{"formula": "C15 LaRh2", "sg": "Fd-3m", "xc": "DFT (PBEsol)", "volumetric mass density [g cm⁻³]": 10.52, "mean NN distance [angstrom]": 2.833, "lattice parameter along the a axis [angstrom]": 7.578, "average La-site bond length (16 nearest neighbors) [angstrom]": 3.177, "experiment": "a = 7.64 Å (experimental value quoted from earlier work)"}
{"formula": "orthorhombic Ag1 Cu1 Ge1 O3", "sg": "Pmm2", "xc": "DFT (PBE)", "volumetric mass density [g cm⁻³]": 5.995, "mean NN distance [angstrom]": 1.926, "lattice parameter along the a axis [angstrom]": 3.067, "unit-cell parameter b [angstrom]": 11.43, "c-axis lattice parameter [angstrom]": 4.615, "average Cu-site bond length (3 nearest neighbors) [angstrom]": 2.011}
{"formula": "monoclinic W₇Cr intermetallic", "sg": "C2/m", "xc": "DFT (PBE)", "volumetric mass density [g cm⁻³]": 17.78, "mean NN distance [angstrom]": 2.717, "lattice parameter along the a axis [angstrom]": 5.458, "unit-cell parameter b [angstrom]": 8.899, "c-axis lattice parameter [angstrom]": 5.465, "angle between the a and c axes of the conventional cell [°]": 109.6}
{"formula": "trigonal Al1 As1 Ga1 N1", "sg": "P3m1", "xc": "DFT (PBEsol)", "volumetric mass density [g cm⁻³]": 4.799, "mean NN distance [angstrom]": 2.084, "lattice parameter along the a axis [angstrom]": 3.521, "c-axis lattice parameter [angstrom]": 5.985, "average As-site bond length (4 nearest neighbors) [angstrom]": 2.363}